Computed values

Task: estimate the hybrid DFT (HSE06) result for Pb3F4Br2 (P-3m1) (remark: doubtful: two programs disagree under PBEsol).
Answer: Poisson's ratio (Hill average) 0.285

Task: estimate the DFT (r2SCAN) result for Fe5Co2Pd (R3m).
Answer: volume 12 Å³ per atom

Task: estimate the DFT (r2SCAN) result for Cs3AuGe4 (Pmmn).
Answer: lattice constant a 7.262 Å, lattice constant b 13.15 Å, lattice constant c 6.158 Å, density 5.006 g/cm³, mean distance to the nearest neighbour 2.968 Å and shortest distance from Ge to its first shell of neighbours 2.546 Å
Experimentally, Cs3AuGe4 (Pmmn) has a = 7.179, b = 12.993, c = 6.122 Å (on the paper's own axes).

Q: What does r2SCAN+D3(BJ) give for C8H8N2Se2 (C2/c) (pressure: 3 GPa)?
A: The volume is 10 Å³ per atom.

Task: estimate the r2SCAN+D3(BJ) result for ordered WS0.75Se1.25 (Pm) (+1.6% (001) biaxial strain).
Answer: hole mass (harmonic mean over directions) 0.684 m_e, energy relative to the unstrained cell 7.873 meV/atom and mean in-plane stress, positive in tension 4.018 GPa

Task: estimate the MACE-MPA-0 (machine-learned potential) result for YScTaNbO8 (P2).
Answer: volume 13 Å³ per atom

Task: estimate the DFT (LDA) result for ordered Zr0.5Ti0.5C (P-3m1).
Answer: energy of formation -0.9 eV per atom

Q: What does TPSS give for Ba2ScBiO6 (R-3)?
A: The calculated band gap is 1.9 eV.

Task: estimate the hybrid DFT (HSE06) result for In3PAsSb (Pm) (-2.4% uniaxial strain along [100]) (remark: doubtful).
Answer: extinction coefficient at 589 nm 0.648

Task: estimate the DFT (r2SCAN) result for Na4AuI5 (R-3m).
Answer: volume 32 Å³ per atom

Task: estimate the DFT (LDA) result for LiAgC2N2 (R-3m).
Answer: energy of formation 0.0 eV per atom

Q: What does hybrid DFT (HSE06) give for ScIrCoSn (F-43m)?
A: The calculated band gap is 0.0 eV.